| Crystal | Symmetry | Case | Functional | Remark | Result | experiment |
|---|---|---|---|---|---|---|
| CdCoO2 | Pmmm | under 4.5 GPa pressure | DFT (PBE) | - | longest distance from O to its first shell of neighbours 2.270 Å; change in volume -2.870 % | - |
| PdAuSn8 | C222 | +2% biaxial strain in the (001) plane, other dimensions held | AM05 | - | theoretical band gap 0.0 eV | - |
| MgHgSe2 | P-4m2 | - | CHGNet 0.3.0 (machine-learned potential) | - | shear modulus (Hill average) 5.90 GPa; Young's modulus (Hill average) 16.89 GPa; elastic constant C11 55.43 GPa; elastic constant C12 31.01 GPa; elastic constant C13 37.66 GPa; elastic constant C33 48.86 GPa | - |
| CdHgSTe | P3m1 | +1.6% (0001) biaxial strain, out-of-plane dimension fixed | PET-OMat-S+D3(BJ) (machine-learned potential) | without LO-TO splitting | highest zone-center phonon 245 cm-1 | - |
| Na2ZnSe2 | Ibam | cell parameters taken from Na2ZnS2 | DFT (PBE) | - | theoretical smallest direct gap 2.122 eV | unstrained Na2ZnSe2 (Ibam): band gap 2.9 eV (powder, diffuse reflectance) |
| Ba2SrCaTi4O12 | I4/mmm | - | rigid-ion Morse (force field) | - | volume 12 Å³/atom | - |
| PbO | - | sheet | DFT (PBEsol) | - | electron effective mass 0.39 m_e | - |
| α-PbO2-type SnO2 | - | - | PET-OMAD-S (machine-learned potential) | - | volume 12 Å³/atom | SnO2 (P42/mnm): volume 11.97 Å³/atom (diffraction) |
| cubic perovskite YAlO3 | - | - | PBEsol+D3(BJ)-ATM | - | bulk modulus 222 GPa | YAlO3 (GdFeO3-type perovskite, Pnma): bulk modulus 192 GPa (isothermal, from high-pressure compression) |
| Bi2S3 | - | sheet | HSE06 hybrid DFT | - | electron affinity 4.2 eV | - |
| Y-124 (Ba2YCu4O8) | - | - | DFT (PBE) | - | formation energy -1.7 eV/atom | - |
| Zr2MoNb2N5 | R3m | - | PET-OMAD-S (machine-learned potential) | - | formation energy -1.3 eV/atom | - |
| EuCu | Pm-3m | - | DFT-LDA | - | mean Fermi velocity 3.045 10⁵ m/s; largest spin moment on one atom 6.713 μB | - |
| Ge2O3 | Cmcm | - | rev-vdW-DF2 | - | lowest optical phonon at the zone centre (negative if imaginary) -45.33 cm⁻¹ | - |
| spinel CuGa2O4 | Fd-3m | - | DFT (PBEsol) | - | volume 10 Å³/atom | - |
| SrAs2O6 | P-31m | - | DFT-LDA | - | lattice constant a 4.867 Å; lattice constant c 5.362 Å; density 5.034 g/cm³; mean distance to the nearest neighbour 1.912 Å; shortest distance from Sr to its first shell of neighbours 2.479 Å; longest distance from Sr to its first shell of neighbours 2.479 Å | a = 4.85, c = 5.41 Å (PbSb2O6 type) |
| Co4Pd | Immm | - | DFT (PBE) | - | magnetic moment 1.4 μB/atom | - |
| TiTa2Nb2Ru5 | P4/mmm | under 2.5 GPa pressure | MS2 | - | density of states within about 0.2 eV of the Fermi level 0.863 states/eV per atom | - |
| SnGe | P63mc | uniaxially strained by -1.2% along [0001] | DFT (PBEsol) | - | lattice constant a 4.321 Å; lattice constant c 7.002 Å; density 5.613 g/cm³; mean distance to the nearest neighbour 2.639 Å; shortest distance from Sn to its first shell of neighbours 2.639 Å; longest distance from Sn to its first shell of neighbours 2.639 Å | - |
| NiO | F-43m | - | DFT (PBE) | doubtful | bulk modulus 150 GPa | NiO (Fm-3m): bulk modulus 191 GPa |
| CsBa2PBr2 | P-6m2 | - | SevenNet-l3i5 (machine-learned potential) | - | lowest optical phonon at the zone centre (negative if imaginary) 27.24 cm⁻¹ | - |
| Ti2SSe3 | - | sheet | DFT (PBEsol) | - | density of states within about 0.2 eV of the Fermi level 0.254 states/eV per atom | - |
| Ba2Sn2N3F3 | Cm | - | DFT (PBE) | - | formation energy -1.2 eV/atom | - |
| Ga4AsSb3 | R3m | cell parameters taken from In4AsSb3 | DFT (PBEsol) | - | mean distance to the nearest neighbour 2.736 Å; mean distance from the Ga site to its 4 nearest neighbours 2.779 Å | - |
| PbSiCSn | P3m1 | under 2 GPa pressure | rev-vdW-DF2 | - | lattice constant a 3.259 Å; lattice constant c 25.74 Å; density 7.702 g/cm³; mean distance to the nearest neighbour 2.428 Å; shortest distance from C to its first shell of neighbours 1.934 Å; longest distance from C to its first shell of neighbours 2.199 Å | - |
| CoCuAl2 | P-6m2 | - | rSCAN | - | volume 13 Å³/atom | - |
| Ti2NbTaSi4 | Pmmm | -0.8% biaxial strain in the (010) plane | DFT (PBE) | doubtful: the k-mesh, or the interpolation on it, may be too coarse | density of states within about 0.2 eV of the Fermi level 0.530 states/eV per atom | - |
| Ca2C | R-3m | cell parameters taken from Ca2N | PBE+D3(BJ) | - | theoretical band gap 0.0 eV | - |
| wurtzite GaN | - | uniaxially strained by -2.4% along [1-100] | DFT (PBEsol) | - | lowest optical phonon at the zone centre (negative if imaginary) 133.7 cm⁻¹ | - |
| CsNaCd8As6 | Pmmm | - | DFT (PBE) | - | volume 28 Å³/atom | - |
| MoAsBr | R3m | under 1 GPa pressure | PBE+D3(BJ) | - | lowest optical phonon at the zone centre (negative if imaginary) 146.2 cm⁻¹ | - |
| IrCuSbAs | P3m1 | - | PET-OMat-S (machine-learned potential) | - | formation energy -0.1 eV/atom | - |